Relaxed structures from a DFT study of Sr on Si's site in SiC (F-43m)

They can include metastable forms and reference structures, such as a clean host or a free molecule. Learned potentials proposed many of the starting structures, and made any amorphous part.

A periodic cell (C36Si35Sr, charge +1, net moment 1 μB), relaxed in DD-RSH-CAM:
72
Lattice="0 -4.3567 8.7134 8.7134 0 4.3567 -4.3567 8.7134 0" pbc="T T T"
Sr -4.259 8.611 0.102
C -1.088 3.275 1.077
C 1.368 1.375 1.36
Si -0.011 2.264 2.228
Si -2.179 4.358 2.174
Si 0 6.538 2.174
Si 2.261 0.003 2.253
C -1.079 1.098 3.236
C 1.087 -1.08 3.252
C 3.316 1.112 3.313
C 1.111 3.314 3.296
C -1.095 5.452 3.26
C 3.259 5.474 3.278
C 1.082 7.634 3.266
Si 0.001 0.02 4.337
Si 6.515 2.21 4.318
Si -0.009 4.364 4.348
Si 2.094 6.483 4.346
Si 4.379 0.005 4.381
Si 2.192 2.196 4.369
Si 4.34 4.376 4.355
Si -2.18 6.538 4.355
C 3.265 -1.087 5.439
C 1.098 1.092 5.426
C -1.063 3.245 5.397
C -3.278 5.444 5.434
C 5.438 5.458 5.443
C 5.456 1.102 5.45
C 3.266 3.287 5.454
C 1.042 5.416 5.465
C 2.983 7.35 5.725
Si -2.129 4.367 6.448
Si -0.034 -2.155 6.501
Si 4.332 -2.179 6.533
Si 2.177 0.005 6.521
Si 0.012 2.167 6.517
Si 4.353 2.191 6.531
Si 2.162 4.345 6.546
Si 6.461 0.019 6.595
Si 4.356 6.458 6.617
C -2.996 2.989 7.34
C 1.097 -1.099 7.608
C 5.395 -1.105 7.645
C -1.044 1.041 7.599
C 3.258 1.099 7.613
C 1.07 3.26 7.621
C 5.445 3.272 7.618
C -1.119 5.434 7.613
C 3.244 5.399 7.671
Si 6.513 -2.18 8.72
Si 2.241 -2.104 8.689
Si 0.026 -0.021 8.707
Si 4.343 0.013 8.699
Si -2.102 2.097 8.711
Si 2.167 2.182 8.707
Si 6.537 2.18 8.687
Si 4.352 4.331 8.733
Si -0.02 4.358 8.694
C 7.624 -1.057 9.748
C 5.392 -3.268 9.77
C 3.291 -1.038 9.817
C 1.084 1.093 9.799
C 5.459 1.066 9.751
C -1.103 3.27 9.792
C 3.254 3.261 9.811
Si 4.336 2.118 10.817
Si 4.366 -2.157 10.894
Si 2.179 0.026 10.893
Si 6.538 -0.007 10.869
Si 2.147 4.393 10.868
C 7.464 -3.106 11.816
C 5.417 -1.038 11.98

A periodic cell (C36Si35Sr), relaxed in DD-RSH-CAM with forces of up to 0.13 eV/Å left:
72
Lattice="0 -4.3567 8.7134 8.7134 0 4.3567 -4.3567 8.7134 0" pbc="T T T"
C -1.094 3.263 1.086
C 1.388 1.386 1.399
Si -0.017 2.251 2.244
Si -2.192 4.354 2.182
Si 2.177 4.383 2.194
Si -0.002 6.535 2.19
Si 2.251 -0.005 2.267
C -1.088 1.094 3.244
C 1.083 -1.087 3.265
C 3.315 1.106 3.321
C 1.106 3.308 3.303
C -1.101 5.445 3.266
C 3.249 5.469 3.284
C 1.077 7.628 3.273
Si -0.005 0.02 4.333
Si 6.493 2.205 4.323
Si 4.381 0.001 4.385
Si 2.192 2.191 4.377
Si 0 4.367 4.355
Si 4.334 4.383 4.361
Si -2.19 6.534 4.357
Si 2.144 6.533 4.401
C 3.259 -1.094 5.445
C 1.094 1.086 5.437
C -1.058 3.241 5.392
C -3.286 5.435 5.448
C 5.45 1.093 5.459
C 3.263 3.282 5.459
C 1.045 5.42 5.457
C 5.436 5.449 5.452
C 3.101 7.461 5.614
Si -2.119 4.35 6.44
Si -0.06 -2.147 6.49
Si 2.174 -0.005 6.528
Si 6.511 -0.035 6.546
Si 0.009 2.162 6.524
Si 4.353 2.18 6.535
Si 2.164 4.357 6.547
Si -0.015 6.531 6.532
Si 4.308 6.511 6.566
C -2.974 2.948 7.324
C 1.089 -1.114 7.62
C 5.395 -1.099 7.639
C -1.044 1.032 7.611
C 3.25 1.093 7.62
C 1.07 3.258 7.621
C 5.438 3.263 7.627
C -1.129 5.428 7.617
C 3.257 5.403 7.667
Si 6.51 -2.184 8.705
Si 2.252 -2.1 8.712
Si 0.019 -0.031 8.718
Si 4.351 0.003 8.695
Si -2.111 2.083 8.723
Si 2.162 2.178 8.714
Si 6.534 2.169 8.689
Si 4.34 4.333 8.73
Sr -4.153 4.386 8.676
Si -0.028 4.352 8.694
C 7.617 -1.051 9.745
C 5.381 -3.272 9.76
C 3.295 -1.03 9.822
C 1.079 1.087 9.806
C 5.453 1.059 9.753
C -1.107 3.264 9.797
C 3.251 3.257 9.819
Si 4.328 2.103 10.826
Si 4.365 -2.16 10.898
Si 6.532 -0.009 10.875
Si 2.125 4.392 10.87
C 7.412 -3.081 11.788
C 5.405 -1.034 11.987

A periodic cell (C36Si35Sr, charge -1, net moment 1 μB), relaxed in DD-RSH-CAM:
72
Lattice="0 -4.3567 8.7134 8.7134 0 4.3567 -4.3567 8.7134 0" pbc="T T T"
C -1.071 3.254 1.086
C 1.309 1.27 1.299
Si 2.22 0.02 2.21
Si 0.062 2.206 2.212
Si -2.171 4.353 2.182
Si 2.192 4.37 2.198
Si 0.004 6.529 2.183
C -1.069 1.097 3.242
C 1.104 -1.096 3.271
C 3.322 1.087 3.319
C 1.109 3.31 3.306
C -1.082 5.439 3.271
C 3.262 5.464 3.286
C 1.103 7.624 3.283
Si 0.018 0.025 4.316
Si -2.158 2.167 4.343
Si 4.384 0.002 4.381
Si 2.2 2.185 4.365
Si 6.455 2.271 4.358
Si 0.007 4.349 4.365
Si 4.335 4.395 4.373
Si -2.171 6.529 4.358
Si 2.154 6.498 4.417
C 3.278 -1.098 5.45
C 1.107 1.082 5.441
C -1.055 3.245 5.405
C 5.477 1.085 5.458
C 3.276 3.272 5.463
C -3.268 5.428 5.454
C 1.046 5.406 5.467
C 5.454 5.439 5.459
C 3.091 7.411 5.662
Si 0.005 -2.097 6.44
Si 2.189 -0.009 6.533
Si 0.007 2.159 6.529
Si 4.367 2.179 6.544
Si -2.149 4.296 6.51
Si -0.013 6.517 6.547
Si 6.526 -0.047 6.577
Si 2.173 4.349 6.555
Si 4.34 6.502 6.574
C -3.066 3.056 7.449
C 1.105 -1.12 7.624
C 5.395 -1.098 7.644
C -1.04 1.037 7.626
C 3.267 1.089 7.622
C 1.083 3.25 7.63
C 5.455 3.261 7.632
C -1.114 5.428 7.617
C 3.272 5.393 7.677
Si 6.519 -2.181 8.692
Si 0.025 -0.025 8.709
Si 4.357 0.001 8.712
Si -2.148 2.14 8.692
Si 2.178 2.168 8.721
Si -0.039 4.341 8.688
Si 4.356 4.33 8.738
Si 2.223 -2.166 8.757
C 5.377 -3.258 9.749
C 7.615 -1.037 9.731
C 5.455 1.065 9.749
C 3.292 -1.036 9.808
C 1.095 1.079 9.809
C 3.271 3.25 9.83
C -1.084 3.253 9.807
Si 2.087 4.353 10.808
Si 4.338 -2.159 10.893
Si 6.538 0.021 10.872
Si 4.403 2.135 10.881
C 7.283 -2.926 11.634
C 5.395 -1.021 11.97
Sr 8.588 -4.235 12.958

A periodic cell (C36Si35Sr, charge -2), relaxed in DD-RSH-CAM with forces of up to 0.13 eV/Å left:
72
Lattice="0 -4.3567 8.7134 8.7134 0 4.3567 -4.3567 8.7134 0" pbc="T T T"
C -1.076 3.262 1.079
C 1.337 1.32 1.327
Si 2.227 0.041 2.219
Si 0.058 2.226 2.207
Si -2.174 4.356 2.168
Si 2.191 4.379 2.196
Si 0.001 6.545 2.18
C -1.067 1.101 3.231
C 1.094 -1.085 3.26
C 3.328 1.095 3.326
C 1.105 3.325 3.31
C -1.09 5.447 3.263
C 3.257 5.474 3.286
C 1.096 7.631 3.28
Si 0.009 0.027 4.318
Si -2.161 2.166 4.333
Si 6.497 2.228 4.308
Si 4.387 0.004 4.385
Si 2.195 2.192 4.362
Si 0 4.357 4.359
Si 4.333 4.395 4.362
Si -2.185 6.532 4.355
Si 2.135 6.504 4.414
C 3.268 -1.095 5.446
C 1.103 1.09 5.438
C -1.055 3.246 5.389
C -3.276 5.432 5.444
C 5.444 5.449 5.449
C 5.474 1.087 5.457
C 3.271 3.276 5.46
C 1.031 5.406 5.467
C 3.046 7.387 5.685
Si -0.044 -2.138 6.48
Si 2.178 -0.01 6.534
Si 0.001 2.164 6.524
Si 4.367 2.177 6.534
Si -2.155 4.299 6.489
Si -0.024 6.519 6.547
Si 6.511 -0.046 6.576
Si 2.168 4.353 6.55
Si 4.321 6.496 6.579
C -3.039 3.027 7.402
C 1.102 -1.117 7.622
C 5.385 -1.101 7.648
C -1.034 1.03 7.62
C 3.26 1.095 7.619
C 1.078 3.254 7.625
C 5.453 3.263 7.621
C -1.127 5.426 7.613
C 3.266 5.386 7.681
Si 6.516 -2.18 8.705
Si 0.03 -0.028 8.708
Si 4.353 0.002 8.707
Si -2.141 2.134 8.674
Si 2.177 2.18 8.723
Si 4.354 4.324 8.74
Si -0.039 4.351 8.688
Si 2.224 -2.148 8.755
C 5.375 -3.27 9.747
C 7.626 -1.036 9.73
C 5.456 1.057 9.735
C 3.298 -1.025 9.81
C 1.091 1.089 9.808
C -1.097 3.264 9.798
C 3.269 3.251 9.83
Si 2.128 4.401 10.849
Si 4.353 -2.157 10.892
Si 6.537 0.007 10.869
Si 4.402 2.132 10.865
C 7.375 -3.018 11.725
C 5.395 -1.02 11.981
Sr 8.7 -4.342 13.061

A periodic cell (C36Si35Sr, charge +2, net moment 4 μB), relaxed in DD-RSH-CAM:
72
Lattice="0 -4.3567 8.7134 8.7134 0 4.3567 -4.3567 8.7134 0" pbc="T T T"
C -1.085 3.267 1.086
C 1.353 1.346 1.345
Si 2.255 -0.011 2.246
Si -0.005 2.25 2.239
Si -2.178 4.357 2.19
Si 0.002 6.523 2.176
C -1.081 1.098 3.25
C 1.094 -1.087 3.263
C 3.313 1.102 3.31
C 1.113 3.303 3.3
C -1.087 5.444 3.266
C 3.26 5.461 3.275
C 1.09 7.626 3.271
Si 0.011 0.024 4.335
Si 4.378 0.001 4.379
Si 2.193 2.185 4.372
Si 6.468 2.254 4.368
Si -0.001 4.357 4.355
Si 4.335 4.378 4.367
Si -2.165 6.536 4.355
Si 2.108 6.474 4.351
C 3.272 -1.089 5.442
C 1.098 1.087 5.438
C -1.059 3.244 5.408
C -3.269 5.441 5.443
C 5.445 5.449 5.448
C 5.459 1.096 5.455
C 3.269 3.274 5.455
C 1.054 5.413 5.465
C 3.013 7.367 5.71
Si 4.346 -2.178 6.529
Si 0.013 -2.11 6.457
Si 2.188 0.006 6.522
Si 0.013 2.165 6.527
Si 4.352 2.19 6.544
Si 2.172 4.343 6.547
Si -2.116 4.361 6.462
Si 6.472 0.015 6.603
Si 4.37 6.466 6.61
C -3.01 3.005 7.368
C 1.1 -1.103 7.615
C 5.405 -1.105 7.646
C -1.048 1.043 7.61
C 3.263 1.093 7.62
C 1.081 3.258 7.623
C 5.446 3.269 7.627
C -1.105 5.439 7.614
C 3.256 5.403 7.668
Si 6.523 -2.181 8.709
Si 2.249 -2.115 8.695
Si 0.023 -0.021 8.711
Si 4.348 0.008 8.702
Si -2.108 2.104 8.724
Si 2.167 2.171 8.707
Si 6.535 2.182 8.701
Si -0.02 4.347 8.689
Si 4.357 4.333 8.733
C 5.396 -3.259 9.763
C 7.615 -1.052 9.751
C 3.293 -1.048 9.816
C 1.087 1.083 9.8
C 5.458 1.065 9.762
C -1.092 3.264 9.799
C 3.261 3.257 9.814
Si 4.341 2.111 10.829
Si 2.102 4.344 10.822
Si 4.355 -2.165 10.894
Si 2.176 0.013 10.893
Si 6.537 0.003 10.877
C 7.358 -3.003 11.713
C 5.409 -1.04 11.971
Sr 8.704 -4.353 13.063

A periodic cell (C36Si35Sr), relaxed in HSE06 with forces of up to 0.12 eV/Å left:
72
Lattice="0 -4.3567 8.7134 8.7134 0 4.3567 -4.3567 8.7134 0" pbc="T T T"
Sr -0.011 0.016 0.201
C -1.078 3.265 1.075
C 1.403 1.399 1.378
Si 2.271 0 2.243
Si 0.006 2.273 2.241
Si -2.173 4.358 2.168
Si 0.005 6.533 2.163
C 1.091 -1.08 3.246
C -1.074 1.094 3.231
C 3.326 1.105 3.311
C 1.119 3.321 3.306
C -1.086 5.45 3.255
C 3.269 5.466 3.273
C 1.092 7.624 3.268
Si 0.007 0.017 4.334
Si -2.175 2.177 4.346
Si 6.51 2.219 4.303
Si 2.107 6.468 4.344
Si 4.383 -0.004 4.377
Si 2.201 2.192 4.367
Si -0.009 4.359 4.354
Si 4.346 4.382 4.358
Si -2.179 6.526 4.352
C 3.268 -1.096 5.439
C 1.103 1.091 5.425
C 5.464 1.094 5.446
C -1.06 3.253 5.395
C -3.272 5.436 5.431
C 5.448 5.455 5.442
C 3.272 3.28 5.452
C 1.046 5.408 5.464
C 2.965 7.319 5.744
Si -0.033 -2.164 6.49
Si 2.182 0.002 6.523
Si 0.002 2.165 6.516
Si 4.357 2.186 6.534
Si -2.171 4.313 6.494
Si 2.164 4.336 6.548
Si -0.021 6.52 6.536
Si 6.454 0.004 6.606
Si 4.361 6.448 6.611
C -3.095 3.091 7.445
C 1.099 -1.105 7.604
C -1.045 1.048 7.612
C 3.265 1.092 7.616
C 1.071 3.254 7.622
C 5.453 3.266 7.616
C -1.114 5.43 7.606
C 5.391 -1.113 7.652
C 3.25 5.393 7.668
Si 6.519 -2.188 8.721
Si 2.252 -2.112 8.681
Si 0.022 -0.017 8.696
Si 4.354 0.012 8.708
Si -2.147 2.147 8.663
Si 2.176 2.179 8.71
Si 4.353 4.327 8.736
Si -0.023 4.358 8.692
C 7.627 -1.054 9.743
C 5.395 -3.273 9.766
C 3.3 -1.047 9.811
C 1.096 1.08 9.798
C 5.452 1.065 9.752
C -1.093 3.265 9.792
C 3.261 3.252 9.81
Si 4.375 -2.159 10.892
Si 2.197 0.02 10.896
Si 6.544 0.007 10.867
Si 4.392 2.161 10.863
Si 2.154 4.386 10.858
C 7.442 -3.088 11.784
C 5.415 -1.031 11.975

A periodic cell (C36Si35Sr), relaxed in DD-RSH-CAM:
72
Lattice="0 -4.3567 8.7134 8.7134 0 4.3567 -4.3567 8.7134 0" pbc="T T T"
Sr -0.013 0.015 0.204
C -1.078 3.264 1.074
C 1.407 1.394 1.38
Si 2.276 -0.003 2.247
Si 0.009 2.272 2.238
Si -2.175 4.356 2.168
Si 0.003 6.532 2.166
C 1.093 -1.083 3.249
C -1.071 1.095 3.228
C 3.327 1.106 3.316
C 1.119 3.321 3.305
C -1.086 5.444 3.255
C 3.265 5.469 3.272
C 1.093 7.627 3.263
Si 0.007 0.018 4.332
Si -2.174 2.178 4.341
Si 6.509 2.219 4.303
Si 2.103 6.47 4.343
Si 4.388 -0.004 4.378
Si 2.198 2.193 4.37
Si -0.009 4.355 4.357
Si 4.341 4.383 4.355
Si -2.175 6.524 4.353
C 3.27 -1.093 5.437
C 1.101 1.09 5.428
C 5.468 1.092 5.448
C -1.063 3.249 5.398
C -3.27 5.438 5.432
C 5.447 5.451 5.441
C 3.272 3.279 5.455
C 1.044 5.408 5.464
C 2.968 7.317 5.742
Si -0.03 -2.159 6.487
Si 2.18 -0.002 6.521
Si 0.001 2.165 6.52
Si 4.361 2.185 6.532
Si -2.173 4.312 6.496
Si 2.166 4.341 6.548
Si -0.024 6.521 6.534
Si 6.459 0.002 6.605
Si 4.362 6.448 6.61
C -3.098 3.092 7.449
C 1.101 -1.108 7.607
C 5.387 -1.111 7.649
C -1.046 1.042 7.613
C 3.263 1.092 7.611
C 1.076 3.254 7.62
C 5.451 3.267 7.616
C -1.115 5.428 7.606
C 3.252 5.394 7.673
Si 6.516 -2.183 8.72
Si 2.255 -2.114 8.684
Si 0.025 -0.019 8.698
Si 4.353 0.015 8.708
Si -2.148 2.144 8.663
Si 2.178 2.178 8.711
Si 4.357 4.327 8.739
Si -0.022 4.353 8.69
C 7.627 -1.051 9.743
C 5.393 -3.273 9.764
C 3.297 -1.042 9.813
C 1.092 1.085 9.796
C 5.451 1.07 9.751
C -1.094 3.262 9.791
C 3.263 3.252 9.81
Si 4.372 -2.159 10.89
Si 2.191 0.026 10.894
Si 6.539 0.008 10.866
Si 4.392 2.162 10.866
Si 2.155 4.387 10.854
C 7.442 -3.083 11.778
C 5.413 -1.033 11.976
